Calculated properties

Task: estimate the HSE06@PBE result for wurtzite GaP (space group P63mc).
Answer: theoretical electronic band gap 2.2 eV
Measurements on GaP (P63mc) find a band gap of 2.19 eV (nanostructure, film, 10 K, photoluminescence excitation).

Task: estimate the B3LYP result for 4H-Ge (space group P63/mmc) (+3% biaxial strain in the (0001) plane).
Answer: theoretical electronic band gap 0.0 eV

Q: What does PBE give for bismuth tantalum selenide (BiTaSe$_4$) (space group Cm, No. 8)?
A: The theoretical electronic band gap is 0.0 eV.

Q: What does GW (G0W0 from PBE) give for AlBN2 (space group R3m) (+1% biaxial strain in the (0001) plane)?
A: The theoretical electronic band gap is 4.7 eV.